Relaxed structures from a DFT study of I on Se's site in As2Se3 (P21/c)

They can include metastable forms and reference structures, such as a clean host or a free molecule. Learned potentials proposed many of the starting structures, and made any amorphous part.

A periodic cell (As24ISe35, charge +1), relaxed in r2SCAN+rVV10:
60
Lattice="0 9.9959 0 0.1042 0 12.0943 12.9675 0 0.0064" pbc="T T T"
As 8.085 6.726 0.119
As 3.737 6.722 0.158
As 12.496 6.705 0.267
Se 4.399 8.816 1.122
Se 8.769 8.791 1.121
Se 0.14 8.803 1.221
Se 10.559 1.945 1.454
Se 1.933 2.01 1.471
Se 6.221 1.995 1.458
Se 6.551 5.937 1.839
Se 2.292 5.931 1.926
Se 10.883 5.896 1.891
As 10.295 8.035 2.833
As 5.969 8.072 2.815
As 1.743 8.092 2.882
As 9.123 2.938 3.155
As 0.503 3.005 3.181
As 4.83 3.025 3.182
Se 8.529 0.846 4.202
Se 4.244 0.912 4.193
Se 12.902 0.892 4.212
Se 4.592 7.047 4.552
Se 0.332 7.087 4.592
Se 8.844 7.05 4.565
Se 10.688 3.738 4.81
Se 6.418 3.802 4.836
Se 2.05 3.816 4.856
As 11.364 1.726 5.911
As 2.738 1.782 5.905
As 7.032 1.76 5.913
As 10.224 8.318 6.11
As 1.784 8.262 6.176
As 5.972 8.266 6.176
I 11.15 6.077 7.242
Se 2.386 6.192 7.225
Se 6.58 6.188 7.211
Se 12.772 2.941 7.52
Se 4.14 3.013 7.501
Se 8.456 2.965 7.504
Se 8.816 9.034 7.915
Se 4.481 9.126 7.909
Se 0.299 9.161 7.924
As 8.14 6.915 8.9
As 3.941 6.991 8.901
As 2.726 2.019 9.22
As 7.033 1.974 9.222
As 13.03 7.136 9.166
As 11.371 1.942 9.264
Se 6.478 4.089 10.243
Se 2.145 4.12 10.259
Se 10.795 4.051 10.275
Se 2.441 8.025 10.598
Se 6.784 7.962 10.612
Se 11.336 7.976 10.672
Se 4.287 1.214 10.887
Se 8.588 1.157 10.889
Se 12.965 1.195 10.928
As 0.632 3.244 11.972
As 4.947 3.246 11.954
As 9.262 3.187 11.961

A periodic cell (As24ISe35, charge -1), relaxed in r2SCAN+rVV10:
60
Lattice="0 9.9959 0 0.1042 0 12.0943 12.9675 0 0.0064" pbc="T T T"
As 8.071 6.728 0.136
As 3.799 6.762 0.156
As 12.393 6.77 0.177
Se 0.128 8.819 1.197
Se 4.454 8.809 1.2
Se 8.725 8.792 1.155
Se 1.929 2.017 1.506
Se 6.299 2.008 1.493
Se 10.653 2.032 1.474
Se 2.276 5.92 1.873
Se 6.562 5.9 1.867
Se 10.853 5.884 1.863
As 1.694 8.044 2.864
As 6.022 8.021 2.89
As 10.237 7.997 2.868
As 9.213 3.15 3.117
As 0.463 3.012 3.202
As 4.942 3.016 3.248
Se 4.292 0.9 4.211
Se 12.826 0.876 4.184
Se 8.936 0.857 4.382
Se 4.618 7.001 4.603
Se 0.251 7.064 4.569
Se 8.802 7.094 4.598
Se 10.759 3.884 4.751
Se 6.582 3.708 4.879
Se 2.038 3.777 4.878
As 2.744 1.737 5.91
As 7.252 1.655 5.946
As 11.284 1.737 5.881
As 10.031 8.716 6.027
As 6.027 8.245 6.2
As 1.633 8.274 6.187
Se 2.29 6.221 7.236
Se 6.657 6.171 7.239
I 11.031 5.949 7.309
Se 12.901 2.832 7.482
Se 4.146 2.964 7.503
Se 8.544 2.983 7.559
Se 0.076 9.137 7.851
Se 4.495 9.093 7.91
Se 8.661 9.15 7.902
As 8.207 6.933 8.921
As 3.892 6.974 8.895
As 12.661 7.055 9.031
As 11.463 1.943 9.205
As 2.747 1.976 9.25
As 7.104 2.002 9.275
Se 10.883 4.07 10.23
Se 2.199 4.091 10.272
Se 6.488 4.114 10.275
Se 6.774 7.943 10.62
Se 2.515 8.005 10.633
Se 11.129 8 10.654
Se 4.336 1.194 10.922
Se 8.634 1.209 10.95
Se 13.02 1.181 10.906
As 0.648 3.227 11.971
As 4.984 3.232 11.989
As 9.403 3.249 11.977

A periodic cell (As24ISe35, atomic moments summing to 0.6 μB), relaxed in r2SCAN+rVV10 with forces of up to 0.15 eV/Å left:
60
Lattice="0 9.9959 0 0.1042 0 12.0943 12.9675 0 0.0064" pbc="T T T"
As 8.072 6.745 0.128
As 3.771 6.754 0.169
As 12.408 6.76 0.213
Se 0.093 8.822 1.209
Se 4.429 8.807 1.194
Se 8.711 8.805 1.16
Se 1.968 2.012 1.483
Se 6.298 1.99 1.487
Se 10.607 1.998 1.47
Se 6.561 5.907 1.85
Se 2.248 5.922 1.881
Se 10.853 5.918 1.887
As 5.995 8.023 2.87
As 10.259 8.043 2.852
As 1.672 8.051 2.872
As 9.202 3.083 3.15
As 0.549 3.032 3.19
As 4.901 3.024 3.198
Se 4.293 0.922 4.201
Se 8.668 0.941 4.196
Se 12.899 0.921 4.193
Se 4.596 6.992 4.588
Se 0.247 7.063 4.584
Se 8.855 7.085 4.59
Se 10.775 3.847 4.809
Se 2.11 3.808 4.868
Se 6.473 3.789 4.869
As 7.132 1.745 5.919
As 2.775 1.761 5.915
As 11.378 1.775 5.896
As 10.079 8.653 6.026
As 1.668 8.247 6.192
As 5.997 8.223 6.193
Se 6.634 6.162 7.241
I 11.087 5.942 7.336
Se 2.304 6.197 7.256
Se 12.881 2.823 7.526
Se 4.179 2.989 7.513
Se 8.504 2.985 7.536
Se 0.121 9.108 7.883
Se 4.486 9.076 7.91
Se 8.713 9.123 7.911
As 8.196 6.946 8.906
As 3.897 6.97 8.923
As 12.723 7.047 9.066
As 11.437 1.933 9.268
As 2.791 1.971 9.251
As 7.094 1.971 9.252
Se 2.212 4.088 10.256
Se 6.526 4.089 10.258
Se 10.853 4.056 10.279
Se 2.507 8.013 10.647
Se 6.784 7.966 10.612
Se 11.153 7.984 10.658
Se 4.363 1.187 10.921
Se 8.65 1.161 10.908
Se 13.014 1.181 10.944
As 0.683 3.24 11.967
As 5.018 3.227 11.972
As 9.328 3.203 11.958

A periodic cell (As24ISe35, charge +1), relaxed in r2SCAN+rVV10:
60
Lattice="0 9.9959 0 0.1042 0 12.0943 12.9675 0 0.0064" pbc="T T T"
As 3.798 6.72 0.125
As 12.427 6.688 0.136
As 8.117 6.752 0.14
Se 0.136 8.731 1.157
Se 4.412 8.778 1.172
Se 8.776 8.802 1.175
Se 2.018 2.024 1.44
Se 6.274 2.034 1.455
Se 10.529 2.059 1.477
Se 2.29 5.856 1.855
Se 6.601 5.914 1.862
Se 10.881 5.891 1.866
As 6 8.034 2.844
As 1.687 7.961 2.855
As 10.335 8.025 2.853
As 0.621 3.059 3.125
As 4.872 3.074 3.175
As 9.089 3.073 3.154
I 12.805 0.737 4.201
Se 4.352 0.936 4.185
Se 8.578 0.954 4.191
Se 0.278 6.953 4.583
Se 4.616 7.032 4.585
Se 8.906 7.088 4.59
Se 10.692 3.937 4.799
Se 2.09 3.758 4.883
Se 6.425 3.87 4.858
As 2.837 1.722 5.919
As 7.048 1.797 5.884
As 10.877 2.066 6.202
As 1.686 8.175 6.194
As 6.01 8.253 6.192
As 10.342 8.252 6.204
Se 2.362 6.131 7.228
Se 6.691 6.209 7.233
Se 10.987 6.184 7.223
Se 4.21 2.975 7.504
Se 8.516 3.045 7.488
Se 12.584 3.049 7.579
Se 0.189 9.05 7.91
Se 4.478 9.071 7.906
Se 8.842 9.108 7.928
As 3.92 6.939 8.899
As 12.567 6.929 8.903
As 8.24 6.987 8.919
As 2.808 1.94 9.22
As 7.106 1.929 9.249
As 11.342 1.933 9.377
Se 2.198 4.061 10.2
Se 6.527 4.081 10.188
Se 10.77 4.08 10.302
Se 2.493 7.934 10.616
Se 11.162 7.941 10.627
Se 6.813 7.974 10.632
Se 4.383 1.18 10.89
Se 13.002 1.168 10.935
Se 8.617 1.179 10.954
As 0.697 3.238 11.929
As 5.009 3.257 11.916
As 9.215 3.27 11.983

A periodic cell (As24ISe35, charge -1), relaxed in r2SCAN+rVV10:
60
Lattice="0 9.9959 0 0.1042 0 12.0943 12.9675 0 0.0064" pbc="T T T"
As 12.356 6.715 0.147
As 3.687 6.828 0.067
As 8.052 6.827 0.127
Se 0.083 8.706 1.248
Se 4.358 8.843 1.203
Se 8.724 8.84 1.228
Se 6.297 2.031 1.471
Se 1.965 2.137 1.528
Se 10.656 2.06 1.499
Se 2.157 5.669 1.764
Se 6.523 5.929 1.807
Se 10.785 5.875 1.836
As 5.931 8.037 2.821
As 1.617 7.736 2.87
As 10.278 7.985 2.882
As 0.716 3.519 3.123
As 9.223 3.038 3.211
As 4.875 3.08 3.184
Se 4.342 0.928 4.182
Se 8.645 0.934 4.241
I 12.839 0.561 4.394
Se 0.199 6.796 4.62
Se 4.567 6.984 4.563
Se 8.857 7.014 4.612
Se 2.287 3.844 4.833
Se 10.828 3.844 4.85
Se 6.467 3.837 4.858
As 2.845 1.708 5.921
As 7.086 1.791 5.929
As 11.233 1.873 6.09
As 5.91 8.293 6.146
As 1.587 8.126 6.172
As 10.333 8.179 6.201
Se 6.57 6.263 7.249
Se 2.237 6.111 7.319
Se 10.895 6.126 7.305
Se 4.257 2.984 7.486
Se 8.481 3.036 7.535
Se 12.803 2.986 7.566
Se 4.303 9.143 7.751
Se 0.082 9.021 7.878
Se 8.81 9.1 7.879
As 12.495 6.926 8.946
As 3.795 7.02 8.925
As 8.144 7.031 8.912
As 2.84 2.02 9.212
As 7.101 1.982 9.267
As 11.467 1.955 9.34
Se 2.286 4.14 10.204
Se 6.529 4.102 10.263
Se 10.831 4.083 10.289
Se 2.384 8.038 10.606
Se 6.768 8.073 10.625
Se 11.106 7.997 10.655
Se 4.383 1.192 10.888
Se 8.671 1.187 10.931
Se 0.11 1.217 10.961
As 4.988 3.244 11.966
As 9.315 3.234 11.996
As 0.76 3.298 11.972

A periodic cell (As24ISe35, atomic moments summing to 0.6 μB), relaxed in r2SCAN+rVV10:
60
Lattice="0 9.9959 0 0.1042 0 12.0943 12.9675 0 0.0064" pbc="T T T"
As 12.395 6.73 0.138
As 3.792 6.818 0.092
As 8.079 6.792 0.132
Se 0.111 8.749 1.206
Se 4.39 8.842 1.199
Se 8.744 8.823 1.2
Se 6.278 2.024 1.47
Se 10.617 2.05 1.485
Se 1.971 2.111 1.49
Se 2.274 5.836 1.766
Se 6.551 5.933 1.832
Se 10.834 5.885 1.826
As 5.973 8.043 2.845
As 1.668 7.89 2.857
As 10.303 7.995 2.86
As 0.692 3.448 3.07
As 4.866 3.048 3.186
As 9.198 3.045 3.195
Se 4.294 0.912 4.167
Se 8.626 0.937 4.217
I 12.773 0.599 4.33
Se 0.272 6.853 4.579
Se 4.594 7.001 4.571
Se 8.883 7.016 4.588
Se 10.811 3.85 4.839
Se 2.189 3.832 4.866
Se 6.436 3.826 4.863
As 2.782 1.727 5.889
As 7.082 1.778 5.916
As 11.197 1.879 6.083
As 1.634 8.153 6.167
As 5.977 8.246 6.169
As 10.326 8.197 6.191
Se 6.634 6.208 7.239
Se 2.317 6.141 7.262
Se 10.931 6.149 7.271
Se 4.186 2.946 7.493
Se 8.471 3.016 7.529
Se 12.778 2.967 7.563
Se 0.132 9.032 7.884
Se 4.443 9.093 7.865
Se 8.811 9.081 7.891
As 12.519 6.937 8.925
As 3.877 6.985 8.897
As 8.189 6.995 8.918
As 2.792 1.951 9.225
As 11.42 1.938 9.325
As 7.088 1.967 9.261
Se 2.211 4.082 10.188
Se 6.508 4.09 10.244
Se 10.817 4.071 10.274
Se 2.467 8.008 10.605
Se 6.793 8.032 10.627
Se 11.132 7.991 10.637
Se 4.356 1.179 10.905
Se 8.649 1.186 10.934
Se 13.019 1.183 10.961
As 0.709 3.264 11.935
As 4.981 3.24 11.953
As 9.292 3.242 11.982

A periodic cell (As24ISe35, charge +1), relaxed in r2SCAN+rVV10:
60
Lattice="0 9.9959 0 0.1042 0 12.0943 12.9675 0 0.0064" pbc="T T T"
As 3.854 6.662 0.098
As 8.087 6.792 0.137
As 12.478 6.757 0.154
Se 0.279 8.825 1.125
Se 4.316 8.769 1.197
Se 8.707 8.861 1.169
Se 1.904 2.021 1.465
Se 6.255 2.005 1.457
Se 10.576 2.046 1.475
Se 2.355 5.849 1.834
Se 10.877 5.994 1.83
Se 6.585 5.944 1.865
As 1.965 8.077 2.669
As 10.283 8.114 2.838
As 5.983 8.054 2.86
As 0.486 3.009 3.186
As 4.834 2.995 3.178
As 9.159 3.058 3.19
Se 4.253 0.874 4.185
Se 8.582 0.939 4.195
Se 12.862 0.899 4.193
I 0.251 6.915 4.562
Se 4.604 6.989 4.571
Se 8.913 7.086 4.583
Se 2.077 3.756 4.856
Se 6.373 3.8 4.86
Se 10.711 3.827 4.878
As 2.723 1.719 5.899
As 7.065 1.767 5.914
As 11.383 1.778 5.921
As 5.982 8.22 6.176
As 10.284 8.292 6.227
As 1.953 8.306 6.409
Se 2.396 6.103 7.234
Se 6.64 6.178 7.226
Se 10.951 6.236 7.272
Se 4.125 2.934 7.506
Se 8.459 2.999 7.512
Se 12.801 2.994 7.516
Se 4.336 9.007 7.869
Se 8.751 9.104 7.925
Se 0.298 9.084 7.979
As 3.959 6.841 8.929
As 12.578 6.946 8.916
As 8.18 6.978 8.921
As 2.716 1.955 9.245
As 7.069 1.977 9.236
As 11.378 1.994 9.231
Se 2.146 4.078 10.232
Se 6.46 4.084 10.237
Se 10.807 4.108 10.24
Se 2.517 7.863 10.616
Se 6.766 8.011 10.623
Se 11.202 7.984 10.642
Se 4.288 1.178 10.915
Se 8.641 1.219 10.91
Se 12.927 1.204 10.919
As 4.951 3.226 11.954
As 0.61 3.251 11.952
As 9.287 3.269 11.959

A periodic cell (As24ISe35, charge -1), relaxed in r2SCAN+rVV10:
60
Lattice="0 9.9959 0 0.1042 0 12.0943 12.9675 0 0.0064" pbc="T T T"
As 12.361 6.742 0.059
As 3.816 6.773 0.082
As 8.047 6.807 0.119
Se 0.136 8.722 1.201
Se 8.696 8.84 1.19
Se 4.257 8.8 1.284
Se 1.924 1.985 1.502
Se 6.241 2.017 1.504
Se 10.572 2 1.498
Se 10.681 5.854 1.598
Se 2.294 5.748 1.68
Se 6.515 5.961 1.842
As 1.653 7.776 2.843
As 10.271 7.928 2.781
As 5.94 8.057 2.884
As 0.53 3.003 3.246
As 4.81 2.997 3.233
As 9.158 3.003 3.222
Se 4.28 0.859 4.237
Se 8.539 0.878 4.221
Se 12.907 0.867 4.256
I 12.938 6.369 4.295
Se 8.884 6.964 4.54
Se 4.589 7.072 4.646
Se 10.676 3.744 4.922
Se 2.113 3.774 4.909
Se 6.388 3.796 4.889
As 7.053 1.747 5.942
As 2.768 1.699 5.966
As 11.396 1.664 5.966
As 10.325 8.167 6.159
As 6.09 8.255 6.218
As 1.793 8.66 6.244
Se 2.365 6.535 7.11
Se 6.732 6.181 7.238
Se 10.931 6.154 7.291
Se 8.469 2.963 7.544
Se 12.797 2.954 7.533
Se 4.154 2.99 7.555
Se 8.852 9.095 7.874
Se 0.135 9.241 7.915
Se 4.752 9.124 8.025
As 12.555 7.06 8.842
As 3.97 7.002 8.868
As 8.24 7.005 8.945
As 2.757 1.942 9.262
As 11.418 1.94 9.276
As 7.049 1.979 9.267
Se 2.169 4.07 10.242
Se 6.474 4.1 10.269
Se 10.826 4.071 10.264
Se 2.529 7.986 10.575
Se 11.138 8.041 10.579
Se 6.786 8.067 10.61
Se 8.614 1.184 10.931
Se 4.311 1.183 10.958
Se 12.986 1.186 10.959
As 0.658 3.25 11.986
As 4.96 3.244 11.985
As 9.297 3.226 11.972

A periodic cell (As24ISe35, atomic moments summing to 0.6 μB), relaxed in r2SCAN+rVV10:
60
Lattice="0 9.9959 0 0.1042 0 12.0943 12.9675 0 0.0064" pbc="T T T"
As 3.834 6.742 0.075
As 12.368 6.717 0.071
As 8.029 6.795 0.122
Se 0.15 8.726 1.151
Se 8.7 8.829 1.18
Se 4.256 8.787 1.256
Se 1.927 2.004 1.501
Se 6.249 2.026 1.484
Se 10.573 2.003 1.492
Se 2.303 5.779 1.712
Se 10.722 5.878 1.662
Se 6.512 5.95 1.85
As 1.736 7.867 2.754
As 10.268 7.964 2.8
As 5.931 8.055 2.879
As 0.521 3.002 3.24
As 4.834 3.015 3.212
As 9.159 3.005 3.214
Se 4.276 0.889 4.213
Se 8.551 0.889 4.205
Se 12.923 0.863 4.226
I 0.063 6.578 4.391
Se 8.882 6.965 4.548
Se 4.579 7.059 4.632
Se 10.705 3.746 4.911
Se 2.096 3.781 4.912
Se 6.396 3.809 4.881
As 2.768 1.733 5.943
As 11.41 1.694 5.94
As 7.056 1.757 5.925
As 6.078 8.244 6.2
As 10.299 8.181 6.161
As 1.844 8.566 6.398
Se 6.701 6.172 7.228
Se 2.371 6.39 7.182
Se 10.924 6.16 7.279
Se 12.8 2.947 7.537
Se 4.152 2.984 7.543
Se 8.473 2.958 7.531
Se 8.819 9.084 7.877
Se 0.087 9.181 7.932
Se 4.694 9.12 7.99
As 3.985 6.984 8.89
As 8.207 6.992 8.935
As 12.536 7.017 8.874
As 11.407 1.943 9.274
As 2.746 1.957 9.26
As 7.059 1.966 9.254
Se 2.149 4.076 10.247
Se 6.475 4.085 10.252
Se 10.814 4.064 10.263
Se 2.535 7.969 10.583
Se 11.116 8.01 10.598
Se 6.762 8.051 10.601
Se 8.623 1.185 10.928
Se 4.303 1.197 10.953
Se 12.976 1.184 10.956
As 0.639 3.243 11.985
As 9.285 3.232 11.976
As 4.961 3.256 11.975

A periodic cell (As48ISe71, charge -1), relaxed in r2SCAN+rVV10:
120
Lattice="0.1042 9.9959 12.0943 -0.1042 9.9959 -12.0943 -12.9675 9.9959 -0.0064" pbc="T T T"
Se -2.372 12.055 -10.639
Se -6.468 15.89 -10.264
As -11.394 17.88 -9.237
As -3.795 13.019 -8.906
Se -4.362 10.9 -7.885
I -0.203 10.506 -7.745
Se -12.757 16.777 -7.527
Se -8.453 16.962 -7.523
Se -2.178 13.826 -7.281
Se -6.572 13.774 -7.25
As -5.921 11.731 -6.187
As -10.327 21.74 -6.185
As -1.793 11.848 -6.038
As -2.696 8.134 -5.922
As -11.421 18.12 -5.942
As -7.076 18.231 -5.937
Se -6.441 16.19 -4.853
Se -2.121 16.171 -4.863
Se -2.137 6.087 -4.808
Se -10.754 16.102 -4.828
Se -8.834 12.919 -4.615
Se -4.568 12.998 -4.577
Se -8.893 22.947 -4.593
Se -0.268 12.992 -4.537
Se -8.624 19.083 -4.261
Se -4.222 9.052 -4.232
Se -12.943 18.98 -4.237
Se -4.25 19.081 -4.21
As -0.533 6.884 -3.176
As -4.85 6.967 -3.197
As -9.191 16.98 -3.195
As -4.849 16.975 -3.201
As -0.522 16.956 -3.22
As -10.26 11.954 -2.872
As -10.274 21.937 -2.862
As -5.956 21.935 -2.85
As -5.976 11.97 -2.841
As -1.64 11.951 -2.796
Se -2.248 4.061 -1.884
Se -10.817 14.091 -1.924
Se -6.558 14.074 -1.835
Se -2.24 14.063 -1.796
Se -10.88 24.048 -1.845
Se -6.251 7.997 -1.478
Se -1.922 7.957 -1.469
Se -10.598 17.996 -1.483
Se -6.218 18.013 -1.473
Se -1.905 17.963 -1.472
Se -0.014 1.199 -1.177
Se -0.055 11.142 -1.165
Se -8.687 11.163 -1.207
Se -4.385 11.162 -1.2
Se -8.689 21.151 -1.2
Se -4.374 21.155 -1.182
As -12.345 13.28 -0.167
As -3.727 3.223 -0.135
As -8.1 13.207 -0.114
As -3.77 13.196 -0.096
As -12.369 23.188 -0.112
As -8.052 23.203 -0.138
As -0.542 6.709 0.128
As -4.85 6.755 0.111
As -4.837 16.746 0.102
As -0.518 16.684 0.09
As -9.165 16.805 0.073
As -9.163 26.713 0.095
Se -8.581 8.771 1.189
Se -4.236 8.803 1.187
Se -12.86 18.736 1.2
Se -8.49 18.825 1.192
Se -4.16 18.759 1.214
Se -12.85 28.707 1.197
Se -2.362 11.942 1.472
Se -6.699 11.961 1.463
Se -11.003 12.147 1.484
Se -10.964 21.936 1.463
Se -6.632 21.994 1.453
Se -2.087 5.894 1.849
Se -10.743 15.751 1.764
Se -2.045 15.797 1.788
Se -6.357 15.876 1.809
Se -10.658 25.8 1.794
As -6.979 8.001 2.835
As -2.655 8.015 2.844
As -11.26 17.86 2.806
As -6.936 17.985 2.826
As -2.593 17.891 2.852
As -12.286 13.507 3.074
As -8.1 13.008 3.199
As -3.756 12.954 3.206
As -12.37 22.942 3.196
As -8.049 22.975 3.189
Se -4.362 10.846 4.203
Se -0.006 10.829 4.192
Se -8.691 10.888 4.204
Se -8.622 20.846 4.171
Se -4.061 7.004 4.576
Se -4.021 16.914 4.579
Se -12.703 16.987 4.584
Se -8.34 16.964 4.564
Se -10.708 13.853 4.781
Se -2.155 13.729 4.851
Se -6.487 13.764 4.854
Se -10.796 23.721 4.863
As -5.877 11.716 5.923
As -1.519 11.681 5.917
As -10.128 21.67 5.907
As -11.294 18.229 6.145
As -2.645 8.224 6.159
As -6.948 18.201 6.152
Se -10.645 16.185 7.22
Se -6.32 16.162 7.238
Se -4.45 12.935 7.507
Se -0.116 12.912 7.502
Se -12.8 19.074 7.88
Se -8.452 19.069 7.878
As -9.07 16.96 8.877
As -1.509 11.926 9.256
Se -6.442 14.059 10.234
Se -10.473 17.96 10.612

A periodic cell (As48ISe71, atomic moments summing to 0.6 μB), relaxed in r2SCAN+rVV10:
120
Lattice="0.1042 9.9959 12.0943 -0.1042 9.9959 -12.0943 -12.9675 9.9959 -0.0064" pbc="T T T"
Se -2.447 12.043 -10.633
Se -6.455 15.886 -10.25
As -11.366 17.885 -9.235
As -3.874 13.028 -8.913
Se -4.435 10.913 -7.895
I -0.299 10.583 -7.778
Se -12.752 16.82 -7.519
Se -8.434 16.97 -7.513
Se -2.262 13.842 -7.275
Se -6.63 13.784 -7.24
As -5.979 11.74 -6.183
As -10.327 21.722 -6.193
As -1.891 11.876 -6.016
As -2.716 8.172 -5.912
As -11.403 18.142 -5.937
As -7.051 18.23 -5.929
Se -6.404 16.186 -4.863
Se -2.089 16.182 -4.865
Se -2.111 6.126 -4.829
Se -10.724 16.123 -4.845
Se -8.889 12.931 -4.606
Se -4.611 13.006 -4.579
Se -8.923 22.935 -4.586
Se -0.331 12.985 -4.534
Se -4.234 9.06 -4.208
Se -12.914 19.007 -4.222
Se -8.585 19.07 -4.228
Se -4.233 19.081 -4.197
As -0.518 6.911 -3.181
As -4.843 6.958 -3.193
As -9.149 16.958 -3.206
As -4.827 16.967 -3.2
As -0.503 16.957 -3.207
As -10.297 11.941 -2.866
As -10.323 21.935 -2.851
As -6.004 11.966 -2.838
As -1.696 11.953 -2.775
As -5.992 21.936 -2.841
Se -2.263 4.064 -1.866
Se -10.874 14.075 -1.912
Se -10.916 24.052 -1.853
Se -6.586 14.08 -1.844
Se -2.281 14.074 -1.797
Se -6.246 7.976 -1.468
Se -1.91 7.953 -1.459
Se -10.553 17.977 -1.481
Se -6.222 17.988 -1.471
Se -1.901 17.956 -1.467
Se -0.066 1.183 -1.164
Se -8.722 11.173 -1.191
Se -4.433 11.177 -1.174
Se -0.095 11.16 -1.155
Se -8.743 21.162 -1.186
Se -4.415 21.167 -1.167
As -12.394 13.264 -0.176
As -3.771 3.24 -0.136
As -8.111 13.226 -0.122
As -3.804 13.221 -0.089
As -12.406 23.207 -0.112
As -8.099 23.218 -0.135
As -4.843 6.741 0.121
As -0.52 6.724 0.139
As -4.834 16.739 0.119
As -0.519 16.691 0.111
As -9.124 16.781 0.096
As -9.15 26.71 0.109
Se -8.549 8.767 1.19
Se -4.212 8.796 1.18
Se -12.84 18.77 1.183
Se -8.487 18.816 1.185
Se -4.165 18.768 1.201
Se -12.825 28.712 1.199
Se -6.712 11.988 1.468
Se -2.391 11.975 1.48
Se -11.001 12.123 1.465
Se -11.007 21.965 1.474
Se -6.69 22 1.46
Se -2.061 5.901 1.85
Se -2.039 15.822 1.818
Se -10.653 15.878 1.8
Se -6.35 15.885 1.835
Se -10.65 25.8 1.815
As -6.951 8 2.844
As -2.633 8.021 2.845
As -11.249 17.979 2.831
As -6.923 18 2.845
As -2.601 17.926 2.854
As -12.293 13.417 3.066
As -8.105 13.007 3.205
As -3.788 12.983 3.216
As -12.419 22.967 3.205
As -8.106 22.988 3.194
Se -8.706 10.882 4.188
Se -4.38 10.866 4.205
Se -0.049 10.854 4.198
Se -8.668 20.859 4.18
Se -4.035 7.017 4.582
Se -4.024 16.945 4.585
Se -12.661 16.989 4.572
Se -8.336 16.99 4.573
Se -10.783 13.829 4.842
Se -6.521 13.765 4.873
Se -2.195 13.755 4.869
Se -10.84 23.738 4.87
As -5.888 11.713 5.931
As -1.556 11.703 5.924
As -10.183 21.682 5.909
As -2.622 8.237 6.169
As -11.266 18.227 6.164
As -6.943 18.221 6.171
Se -10.627 16.179 7.231
Se -6.313 16.171 7.235
Se -4.481 12.941 7.521
Se -0.153 12.929 7.517
Se -12.778 19.074 7.889
Se -8.456 19.07 7.895
As -9.05 16.954 8.894
As -1.552 11.931 9.26
Se -6.483 14.062 10.238
Se -10.46 17.952 10.627

A periodic cell (As48ISe71, charge +1), relaxed in r2SCAN+rVV10:
120
Lattice="0.1042 9.9959 12.0943 -0.1042 9.9959 -12.0943 -12.9675 9.9959 -0.0064" pbc="T T T"
Se -2.53 12.04 -10.645
Se -6.451 15.9 -10.246
As -11.343 17.951 -9.259
As -3.963 13.046 -8.954
I -0.277 10.727 -7.903
Se -4.478 10.933 -7.91
Se -12.754 16.953 -7.519
Se -8.439 17.003 -7.518
Se -2.342 13.918 -7.31
Se -6.661 13.831 -7.238
As -6.019 11.77 -6.211
As -10.275 21.718 -6.16
As -2.719 8.231 -5.906
As -2.168 12.057 -5.896
As -11.358 18.191 -5.913
As -7.056 18.247 -5.919
Se -2.076 6.182 -4.86
Se -10.709 16.15 -4.858
Se -6.397 16.205 -4.859
Se -2.089 16.195 -4.875
Se -8.925 12.967 -4.587
Se -4.578 13.036 -4.612
Se -8.916 22.98 -4.576
Se -0.505 13.065 -4.5
Se -4.231 9.102 -4.193
Se -12.871 19.07 -4.205
Se -8.572 19.079 -4.192
Se -4.239 19.099 -4.183
As -4.819 6.982 -3.193
As -0.498 6.965 -3.194
As -9.144 16.958 -3.194
As -4.821 16.979 -3.19
As -0.504 16.956 -3.207
As -10.314 11.947 -2.86
As -10.336 21.971 -2.853
As -6.025 21.957 -2.851
As -5.998 11.95 -2.833
As -1.753 11.936 -2.705
Se -2.261 4.087 -1.863
Se -10.903 14.074 -1.879
Se -6.562 14.086 -1.861
Se -10.947 24.082 -1.859
Se -2.337 14.073 -1.769
Se -6.238 7.985 -1.475
Se -1.896 7.979 -1.463
Se -10.557 17.959 -1.467
Se -6.233 17.982 -1.465
Se -1.901 17.959 -1.471
Se -0.117 1.18 -1.165
Se -8.698 11.193 -1.209
Se -8.788 21.179 -1.176
Se -4.452 21.193 -1.177
Se -4.479 11.173 -1.141
Se -0.092 11.179 -1.147
As -3.808 3.271 -0.167
As -12.42 13.244 -0.17
As -8.09 13.25 -0.139
As -3.845 13.23 -0.055
As -12.426 23.237 -0.107
As -8.13 23.243 -0.143
As -0.511 6.744 0.139
As -4.84 6.756 0.126
As -9.152 16.735 0.127
As -4.835 16.748 0.129
As -0.516 16.692 0.109
As -9.147 26.727 0.116
Se -8.522 8.79 1.173
Se -4.19 8.804 1.18
Se -12.823 18.782 1.188
Se -8.52 18.787 1.179
Se -4.168 18.792 1.177
Se -12.809 28.724 1.155
Se -10.972 12.042 1.426
Se -6.716 12.013 1.476
Se -2.415 12 1.501
Se -11.027 21.998 1.479
Se -6.735 22.015 1.46
Se -2.031 15.873 1.841
Se -10.649 25.84 1.831
Se -2.055 5.921 1.853
Se -10.663 15.896 1.865
Se -6.339 15.901 1.858
As -6.941 8.021 2.841
As -6.936 18.019 2.846
As -2.607 17.987 2.843
As -2.618 8.045 2.857
As -11.256 18.01 2.865
As -12.371 13.052 3.124
As -8.103 13.04 3.206
As -3.805 13.016 3.235
As -12.446 23.005 3.205
As -8.14 23.023 3.193
Se -8.697 10.91 4.186
Se -4.396 10.898 4.22
Se -0.066 10.889 4.201
Se -8.675 20.897 4.203
Se -4.045 7.064 4.581
Se -12.669 17.001 4.583
Se -8.331 17.011 4.58
Se -4.016 17.009 4.583
Se -10.913 13.758 4.888
Se -6.539 13.798 4.884
Se -2.221 13.792 4.889
Se -10.872 23.784 4.872
As -5.904 11.739 5.939
As -1.573 11.735 5.928
As -10.218 21.729 5.911
As -2.63 8.262 6.183
As -11.269 18.23 6.181
As -6.941 18.241 6.181
Se -10.613 16.174 7.217
Se -6.275 16.194 7.225
Se -4.504 12.972 7.529
Se -0.171 12.959 7.526
Se -12.777 19.079 7.902
Se -8.464 19.081 7.896
As -9.037 16.956 8.887
As -1.58 11.953 9.25
Se -6.514 14.084 10.23
Se -10.446 17.958 10.615
